| formula | symmetry | case | method | theoretical band-gap energy [eV] | lab value |
|---|---|---|---|---|---|
| Cd3SSe2 | Imm2 | (010) surface, 19.1 Å film | DFT-PBEsol | 1.02 | - |
| Pb2SSe | P4/nmm | (100) surface, 8.6 Å film | DFT-PBEsol | 1.02 | bulk PbS0.5Se0.5 (alloy, Fm-3m): band gap 0.33 eV (300 K) |
| Li4GeS2O2 | Cmcm | - | HSE06@PBE | 3.00 | - |
| PbC2O4 | P-1 | two-dimensional structure, layer count 2 | HSE06@PBE | 4.35 | - |
| ordered Hf0.75Zr0.25Se2 | P-3m1 | two-dimensional structure, layer number N = 1 | HSE06@PBE | 1.26 | - |
| rutile TiO2 | P42/mnm | (100) slab, film 9.2 angstroms in thickness | HSEsol | 3.98 | bulk TiO2 (rutile, P42/mnm): band gap 3.0 eV (direct) |
| ordered SrHf0.5Zr0.5S3 | I4/m | - | DFT-HSE06 | 1.70 | - |
| TiSnSi8C10 | Pm | - | DFT-HSE06 | 2.17 | - |
| Bi2Se3 | Pnma | - | HSE06@PBE | 1.43 | Bi2Se3 (tetradymite, R-3m): band gap 0.27 eV (298 K) |
| AsSbSTe2 | R3m | - | PBE0@PBE | 0.85 | - |
| carobbiite (KF) | - | (001) slab, film 16.0 angstroms in thickness | DFT-HSE06 | 6.73 | bulk KF (rock salt, Fm-3m): band gap 10.8 eV (mostly low-temperature values) |
| Zr3C2N | P6322 | - | DFT (LDA) | 0.00 | - |
| Te5Se | C2 | - | GLLB-SC | 0.59 | - |
| HgIn2 | I4/mmm | (100) slab, film 8.6 angstroms in thickness | DFT-PBE | 0.00 | - |
| Li2TaNbO6 | R3 | - | DFT-r2SCAN | 3.97 | - |
| SrCl2 | - | (010)-oriented film, ca. 13 Å thick, outermost chlorine exchanged for iodine | LAK | 4.21 | - |
| MoSeTe | P63mc | two-dimensional structure, layer count 2 | PBE0 | 1.66 | - |
| SbPO4 | P21/m | - | HSE06@PBE | 4.93 | - |
| MoSSe | - | two-dimensional structure | DFT-PBEsol | 1.71 | - |
| RbSbF6 | R-3 | (11-20) slab, film 11.6 angstroms in thickness | HSEsol | 7.59 | - |
| TiPdSi2 | Pmc21 | (010) slab, film 4.8 angstroms in thickness | DFT-PBEsol | 0.19 | - |
| MoC | - | (10-10) film, about 8 Å thick | DFT-PBEsol | 0.00 | - |
| In2CTe | R3m | (11-20) slab, film 5.9 angstroms in thickness | DFT-PBEsol | 0.32 | - |
| B4 MgO | - | (10-10) slab, film 5.7 angstroms in thickness | DFT-HSE06 | 4.40 | bulk MgO (Fm-3m): band gap 7.6 eV |